DFT results

cubic ordered Cd₀.₇₅Zn₀.₂₅O (P4̄3m, No. 215), (110)-plane biaxial strain: +0.5% by MACE-MPA-0+D3(BJ) (machine-learned potential) -> lowest optical phonon frequency at Γ (imaginary shown as negative) 68.81 cm-1
In3Al2P4Sb (R3m) by vdW-DF2 -> atomic volume 27.5 Å^3/atom
ScVO2Cl2 (Pmm2) by rVV10 -> magnetization M 0.33 Bohr magnetons per atom
tetragonal CuHg₂AlS₄ (I4̄, No. 82) by r2SCAN (remark: without LO-TO splitting) -> maximum zone-center phonon frequency (no LO-TO splitting) 431 cm-1
tetragonal Rb₅NaSOTe (P4mm, No. 99) by LAK -> Rb₅NaO₂Te–Rb₅NaS₂Te mixing energy (P4/mmm endmembers as reference) 5.194 meV atom⁻¹
tetragonal Co₂CuAl (I4/mmm, No. 139) by r2SCAN (remark: without LO-TO splitting) -> maximum zone-center phonon frequency (no LO-TO splitting) 355 cm-1
rhombohedral BAl₃Sb₄ (R3m, No. 160), external pressure of 1 GPa by PBEsol -> atomic volume 25.9 Å^3/atom
orthorhombic Sr₂CoO₃ (Immm, No. 71), at the lattice parameters of Ca₂CoO₃ by LDA -> magnetization M 0.18 Bohr magnetons per atom
tetragonal CuGa₃P₂Se₂ (P4̄m2, No. 115) by r2SCAN -> atomic volume 21.0 Å^3/atom
Ti4NO (P2/m) by HSE06 -> bulk modulus 212 GPa
rhombohedral ScLiO₂ (R3̄m, No. 166) by SevenNet-0 (machine-learned potential) -> atomic volume 12.8 Å^3/atom
tetragonal ordered MgZn₀.₅Cd₀.₅In (P4̄m2, No. 115) by LDA (remark: doubtful: it includes the strain energy of another functional's geometry) -> MgZnIn–MgCdIn mixing energy (F4̄3m endmembers as reference) -1.084 meV atom⁻¹
monoclinic ZnSiO₃ (C2/m, No. 12) by PBEsol -> bulk modulus 180 GPa; vs expt.: ZnSiO3 (ilmenite): bulk modulus 216 GPa (K' assumed 4, static compression XRD)
monoclinic Zr₂Co₂NiIr (C2/m, No. 12) by optB86b-vdW (remark: doubtful: it includes the strain energy of another functional's geometry) -> enthalpy of formation -0.52 eV atom⁻¹
Cd2Mg3ZnTe6 (P1) by r²SCAN0 -> calculated E_gap 3.39 eV
LuRu3B (Pm-3m), on the lattice of HfRu3B by HSE06 -> density of states within about 0.2 eV of the Fermi energy 0.716 states/eV per atom
cubic ordered Cs₀.₅Rb₀.₅VN₂ (F4̄3m, No. 216) by N12-SX -> highest phonon frequency at q = 0 for the cell used in the calculation 1099 cm-1
rhombohedral ordered BaGa₀.₅Al₀.₅ (R3m, No. 160) by HSE06 (remark: doubtful) -> density of states within about 0.2 eV of the Fermi energy 0.361 states/eV per atom, average Fermi velocity 2.669 10⁵ m/s
MgHg2ZnTeS3 (Cm) by r2SCAN -> atomic volume 25.6 Å^3/atom
RbCdCl3 (P63/mmc), +1.5% biaxial strain in the (10-10) plane, other dimensions held by PBEsol (remark: without LO-TO splitting) -> maximum zone-center phonon frequency (no LO-TO splitting) 252 cm-1
tetragonal CaCuAsN (P4/nmm, No. 129) by PBEsol -> intrinsic resistivity at 300 K 15.9 micro-ohm cm
Sr2RuGaO6 (Fm-3m) by PBEsol (remark: not the ground state) -> bulk modulus 174 GPa
tetragonal TiCr₃Al₂ (P4/mmm, No. 123) by PET-OMat-S (machine-learned potential) -> single-crystal elastic constant C44 88.64 GPa, Poisson's ratio (Hill) 0.215, longitudinal sound speed in the polycrystalline material 6.106 km s⁻¹, S-wave velocity of the polycrystalline material 3.678 km s⁻¹, Debye temperature derived from elastic moduli 499.4 K
2H-WSe₂ by r²SCAN+D3(BJ) -> atomic volume 20.5 Å^3/atom; vs expt.: volume 20.26 Å³/atom (diffraction)
MgTi3C (Pm-3m) by r²SCAN+SOC (remark: doubtful: it includes the strain energy of another functional's geometry) -> enthalpy of formation -0.41 eV atom⁻¹
cubic VSi (P2₁3, No. 198) by PBEsol+DMFT -> largest persistent d-electron local moment in the paramagnet 0.160 μ_B, largest instantaneous d-shell magnetic moment 1.870 μ_B, quasiparticle mass enhancement factor m*/mb 1.244
tetragonal Au₄Al₃ (I4/mmm, No. 139), shear strain of +3.6% between the [110] and [001] directions by PBEsol -> density of states within about 0.2 eV of the Fermi energy 0.153 states/eV per atom, strain energy 3.164 meV atom⁻¹, stress in shear 1.816 GPa
tetragonal TiCoPtGa (I4̄m2, No. 119) by HSE06 -> bulk modulus 210 GPa
hexagonal YZrAl₆ (P6̄m2, No. 187) by PET-OMat-S (machine-learned potential) -> bulk modulus 83 GPa
hexagonal CaAlAsO (P6₃mc, No. 186) by TPSSh -> calculated minimum vertical band gap 3.090 eV
tetragonal GdCo₂Si₂ (I4/mmm, No. 139) by PET-OMat-S (machine-learned potential) -> atomic volume 14.9 Å^3/atom
orthorhombic ordered SrRu₂SiAs₀.₅P₀.₅ (Amm2, No. 38), -1% [010] uniaxial strain by MACE-MPA-0 (machine-learned potential) -> atomic volume 18.6 Å^3/atom